Computed values

Crystal, Symmetry, System, Theory, Remark, Electron affinity at the semilocal level [eV], Ionisation potential from a semi-local functional [eV], measured
PbTiSnO6, Pca21, (010) surface, r²SCAN+rVV10, about 0.8 eV less on a face of like energy, 6.38, 8.10, -
orthorhombic AlTi₄Ge₂AsO₁₆, Pmma, (001) surface, r²SCAN+rVV10, -, 5.96, 7.67, -
magnesium aluminum oxide spinel, -, (100) surface, r2SCAN meta-GGA, -, 0.50, 6.73, -
rhombohedral Zn₂Ni(BF₄)₂F₆, R-3, (0001) surface, r²SCAN+rVV10, -, 9.26, 11.17, -
trigonal Si₉C₉F, P3m1, (0001) surface, r²SCAN+rVV10, from the mean of two unlike faces, 6.15, 7.38, -
rhombohedral Ni₅O₈, R-3m, (0001) surface, r²SCAN+U+rVV10, -, 4.72, 5.63, -
Ba2SrBeO4, P-3c1, (0001) surface, r²SCAN+rVV10, -, 0.19, 3.57, -
monoclinic InGa₂AlO₆, C2/c, (110) surface, r²SCAN+rVV10, about 0.6 eV more on a face of like energy, 4.39, 7.14, -
monoclinic Ra₃Mo₂O₉, Cm, (010) surface, r²SCAN+U, a learned potential puts a cut that couldn't be used 0.25 J/m² lower, 2.86, 5.58, -
Bi(TeO3)I, P21/c, (100) surface, r²SCAN+rVV10, -, 3.76, 6.49, -
Na4BaTi2Si10B2O30, P-1, (100) surface, r²SCAN+rVV10, -, 3.01, 7.08, -
trigonal Ga₂Al₄O₉, P-3c1, (0001) surface, r2SCAN meta-GGA, -, 1.15, 6.72, -
WS2, P63/mmc, (0001) surface, r²SCAN+rVV10, -, 4.20, 5.07, "WS2 (R3m): electron affinity 3.62 eV (film, 1 layer, inverse photoemission with UPS), ionisation energy 5.74 eV (film, 1 layer)"
monoclinic ordered Mg₀.₅Zn₀.₅As, P2₁/c, (102) surface, r²SCAN+rVV10, about 0.7 eV less on a face of like energy, 4.36, 5.08, -
monoclinic CsMgScSe₂S, P2₁/m, (001) surface, r²SCAN+rVV10, -, 0.47, 2.80, -
orthorhombic magnesium heptaboride, Imma, (010) surface, r²SCAN+rVV10, from the mean of two faces 0.5 eV apart, 2.90, 4.56, -
orthorhombic mercury(II) iodide nitrate, Pnma, (001) surface, r²SCAN+rVV10, -, 4.09, 6.89, -
cubic ordered ZnTe₀.₇₅Se₀.₂₅, P-43m, (110) surface, r²SCAN+rVV10, -, 3.89, 5.47, -
Lu5Bi3S12, Pm, (20-1) surface, r²SCAN+rVV10, -, 3.72, 5.92, -
Cd5(SH)S4Cl, Pmn21, (010) surface, r²SCAN+rVV10, -, 5.02, 6.64, -
Tl5GaS4, Pmmn, (001) surface, r²SCAN+rVV10, -, 3.79, 4.90, -
orthorhombic vanadium(V) oxide, Pmmn, (001) surface, r²SCAN+rVV10, -, 6.84, 8.95, V2O5 (Pmmn): electron affinity 6.46 eV
tetragonal Sr₄Sm₄Ga₃AlO₁₆, P4mm, (111) surface, r²SCAN+rVV10, about 0.7 eV less on a face of like energy; a learned potential puts a cut that couldn't be used 0.23 J/m² lower; 4f levels left out, 2.87, 5.26, -
cubic TlYSe₂, Fd-3m, (100) surface, r²SCAN+rVV10, -, 3.02, 4.22, -